At the r²SCAN level, BaSr₂Ti₃O₉ (#123) (biaxially strained by +1% in the (100) plane, cell otherwise fixed) shows an E_strain of 2.906 meV per atom and a mean in-plane normal stress in the tension-positive convention of 4.189 GPa. According to r²SCAN, Ni₆ZnCd (#187) has a computed band gap Eg of 0.00 eV. At the LDA level, C2H6Zn (P21/c) (at 4 GPa) shows an atomic volume of 7.2 Å³ per atom. At the DD-RSH-CAM level, C₁₄H₂₂Cl₂Cu₂N₄O₂ (#2) (at 6 gigapascals) shows a computed direct gap Eg,dir of 2.327 eV. At the MACE-MPA-0 (machine-learned potential) level, Ti₃TaCo₄Ga₄ (#25) shows a bulk modulus B0 of 137 GPa. According to SevenNet-0+D3(BJ) (machine-learned potential), C₄H₁₀F₄GeS₂ (#14) (at 3 gigapascals) has an atomic volume of 8.6 Å³ per atom. Measurements on C4H10F4GeS2 (P21/c) at ambient pressure find a volume of 10.28 Å³/atom (120 K, diffraction). According to MACE-MPA-0 (machine-learned potential), MgH₁₂TeO₉ (#146) has a formation energy of -1.37 eV/atom. According to PET-OMat-S+D3(BJ) (machine-learned potential), Y₂ScGaN₄ (#12) has a lowest q = 0 optical phonon frequency ν_opt (minus sign if imaginary) of -33.65 cm⁻¹. At the WC level, Pb3CdS4 (Pmm2) (remark: doubtful: it includes the strain energy of another functional's geometry) shows a formation energy of -0.51 eV/atom. According to r²SCAN, Cs₂PtF₆ (#164) (+0.75% [11̄00]/[112̄0] shear strain) has an E_strain of 0.046 meV per atom and a σ_shear of 0.105 GPa. According to PBEsol, GaIn3N3As (P3m1) has an atomic volume of 16.9 Å³ per atom. At the WC level, ZrTiPt₂Si₂ (#115) (remark: doubtful: it includes the strain energy of another functional's geometry) shows a formation energy of -1.01 eV/atom.